DFT results

Within DFT-PBE, the BaCaO₆Zr₂(100) surface [Imm2, #44] (t_film = 8.9 Å) is found to have an electron affinity of 2.32 eV.
A neutral C antisite on the Si site in 2H-CSi (36 atoms/cell) was studied in DFT-PBEsol, where its calculated largest energy gap near the Fermi level equals 2.122 eV and its calculated gap between the highest occupied and lowest unoccupied levels equals 2.122 eV. Measurements on undoped CSi (2H, P63mc) find a band gap of 3.2 eV.
SSe₅Sn₃ [Cm, #8] was studied in DFT (LDA), where its calculated energy gap equals 0.62 eV. Measurements on SSe5Sn3 (alloy, P-3m1) find an optical gap of 1.41 eV (300 K, piezoreflectance).
Within SevenNet-l3i5 (machine-learned potential), Ga₃N₈Nb₃ [Pm, #6] is found to have a ΔEf of -0.53 eV/atom.
Substitutional Sb on the Si site (site 2 of 4) in CGe₅Si₆ [Pmm2, #25] (1 out of 12) was studied in DFT-PBE (remark: doubtful), where its net μ_spin per cell equals 0.476 μ_B and its maximum local spin moment equals 0.047 μ_B.
In5GaAl2Sb8 [Imm2] was studied in PET-MAD-S 1.6 (machine-learned potential), where its volume per atom equals 32.8 Å³ per atom.
the SSn(010) surface [Pnma, #62] (t_film = 6.0 Å) was studied in DFT (LDA), where its ionisation energy equals 5.17 eV. As measured, SSn (Pnma) has an ionisation energy of 4.71 eV (single crystal, 300 K, XPS).
Within DFT-PBE, the (001) surface of Ta2TiC3 [Immm] (18.8 Å film) is found to have an average nearest-neighbor distance of 2.181 Å, a film thickness t from the outermost nuclear positions of 17.25 Å and a separation of the closest pair of atoms of 2.089 Å.
Within DFT-PBEsol, GeO₈Si₂Sn [Pmmm, #47] is found to have a volume per atom of 9.4 Å³ per atom.
The (0001) surface of Ga [R-3m] (6.1 Å film) was studied in DFT (r2SCAN) (remark: doubtful), where its workfunction equals 4.14 eV. When Ga (Cmce) is measured, the work function is 4.4 eV (polycrystal).
Within DFT-PBEsol, TaV2Co6Ni3 [R-3m] is found to have a volume per atom of 11.0 Å³ per atom.
A neutral Se antisite on the Ge site (site 1 of 2) in a sheet of AsGeSe (24 atoms/cell) was studied in PBE+D3(BJ) (remark: doubtful), where its electron affinity equals 4.07 eV.
Within PBE+D3, a neutral Cd vacancy in Cd2TeSe [P-4m2] (32-atom cell) is found to have a calculated largest energy gap near the Fermi level of 0.591 eV and a calculated gap between the highest occupied and lowest unoccupied levels of 0.000 eV.
CdHgSTe [Cm, #8] was studied in DFT-PBEsol, where its incompressibility equals 48 GPa.
A sheet of 1T-HfS2 [P-3m1] (1 layer) was studied in PBE0@PBE, where its electron affinity equals 4.44 eV.
the GeN₂Zn(112̄0) surface [R3m, #160] (t_film = 6.4 Å) was studied in vdW-DF2, where its electron affinity equals 5.23 eV.
AlPS₄ [I222, #23] was studied in r2SCAN+D3(BJ), where its calculated largest energy gap near the Fermi level equals 2.824 eV and its calculated gap between the highest occupied and lowest unoccupied levels equals 2.824 eV.
Within DFT (r2SCAN), ordered Hf₀.₂Zr₀.₈O₂ [I4/m, #87] is found to have a calculated minimum direct band gap of 4.235 eV.
Within DFT (LDA), substitutional Sc on the In site in ordered In₀.₂₅Al₀.₇₅N [Pm, #6] (1 out of 4) is found to have a calculated largest energy gap near the Fermi level of 2.584 eV and a calculated gap between the highest occupied and lowest unoccupied levels of 2.584 eV.
Substitutional Sn on the In site (site 1 of 2) in ordered In₀.₇₅Ga₀.₂₅P [Amm2, #38] (16.7% Sn doping) was studied in DFT-PBEsol, where its lattice constant a equals 4.084 Å, its unit-cell parameter b equals 8.255 Å, its c-axis lattice parameter equals 11.56 Å, its average distance from the impurity site to the 4 nearest atoms equals 2.560 Å and its ΔV/V (per-atom volumes) equals 1.412 %.
A neutral vacant Sn site (site 2 of 2) in Ag₃Cu₃Sn₂ [Pmm2, #25] ((100) biaxial strain ε = -0.75% (indexed on the ordered crystal's axes), 32 atoms per cell) was studied in DFT (LDA), where its average displacement of first-nearest-neighbor atoms away from the defect site equals -0.080 Å and its max. displacement of host atoms equals 0.135 Å.
Within DFT (LDA), C₃HfTa₂ [Immm, #71] (-1.5% biaxial strain in the (001) plane ({110} of the parent cubic lattice)) is found to have a lattice constant a of 3.104 Å, a unit-cell parameter b of 4.395 Å and a c-axis lattice parameter of 9.550 Å.
The (010) surface of YF3 [Pnma] (3.5 Å film) was studied in PBE0@PBE, where its calculated minimum direct band gap equals 9.865 eV.
Within DFT-PBEsol, InMg₆Zn₅ [Imm2, #44] is found to have an average DOS within approximately ±0.4 eV of the Fermi level of 0.325 states/eV per atom.